DFT results

Within vdW-DF3-opt2, Ag2GeS3 (space group No. 36) is found to have a V/N of 22.2 Å³ per atom. Experiment gives Ag2GeS3 (Cmc21) a volume of 22.06 Å³/atom (diffraction).